crystal	space group	functional	volume [Å³ per atom]	observed
triclinic Cu1 F8 Na1 Tl2	P-1, #2	DFT (r2SCAN)	13.8	-
Ca3Pd2Ge2	Pbcm	DFT (r2SCAN)	22.1	-
tetragonal Co4 Hf5 Zn1	P4/mmm, #123	DFT (r2SCAN)	16.3	-
hexagonal Cu2 Sn3	P63/mmc, #194	DFT (r2SCAN)	20.6	-
orthorhombic Mo5 Nb6 Si1	Immm, #71	DFT (r2SCAN)	16.5	-
triclinic Ca1 Ir1 La3	P-1, #2	DFT (r2SCAN)	36.6	-
tetragonal In6 La1 Rh4	I-42m, #121	DFT (r2SCAN)	21.7	-
monoclinic Ce1 Cl6 Hg2 In3	C2/m, #12	r2SCAN+U	33.1	-
monoclinic C8H6O5Zn	C2/c, #15	r2SCAN+rVV10	9.9	volume = 10.34 Å³/atom (293 K, diffraction)
monoclinic F6 Hg1 Li2 Ni1	P21/c, #14	r2SCAN+U	11.3	-
Ra2CuO2Cl	R-3m	r2SCAN+rVV10	26.7	-
orthorhombic Au1 Zn1 Zr1	Immm, #71	DFT (r2SCAN)	17.5	-
Ti3NbPd2	P4/mmm	DFT (r2SCAN)	16.1	-
MoNiGe	Pnma	DFT (r2SCAN)	13.4	-
MnPdO6	P1	r2SCAN+rVV10	11.5	-
orthorhombic Ag5 S4 Y1	Immm, #71	DFT (r2SCAN)	21.0	-
weberite-type Na2MgScF7	-	DFT (r2SCAN)	12.9	-
monoclinic Mn1 Zn13	C2/m, #12	DFT (r2SCAN)	14.4	-
tetragonal Ga3 Ru4 Ti1	I4/mmm, #139	DFT (r2SCAN)	13.7	-
tetragonal Au5 Sb1 Zn1	P4/mmm, #123	DFT (r2SCAN)	19.3	-
monoclinic Ba1 F5 Tm1	C2/c, #15	DFT (r2SCAN)	14.5	-
TaCuGa	I4/mmm	DFT (r2SCAN)	14.6	-
rhombohedral Ge1 H6 Na2 O6	R-3, #148	r2SCAN+rVV10	8.3	-
tetragonal Ca1 Sn6 Sr1	P4/mmm, #123	DFT (r2SCAN)	27.5	-
trigonal C2 Cr3 Ga2 V1	P3m1, #156	DFT (r2SCAN)	11.5	-
monoclinic Hf3 In4 Ti2	C2/m, #12	DFT (r2SCAN)	20.7	-
orthorhombic Bi2 La4 P1 S1	Imma, #74	r2SCAN+rVV10	31.1	-
orthorhombic P1 Sb3 Y4	Cmmm, #65	r2SCAN+rVV10	27.8	-
orthorhombic Bi1 Ga1 O3	Pmc21, #26	DFT (r2SCAN)	12.9	-
Fe2Co3Ni	Cmmm	DFT (r2SCAN)	11.2	-
rhombohedral C12H18	R-3, #148	r2SCAN+rVV10	7.6	-
rhombohedral K8 O6 Pu1	R-3, #148	r2SCAN+rVV10	24.4	-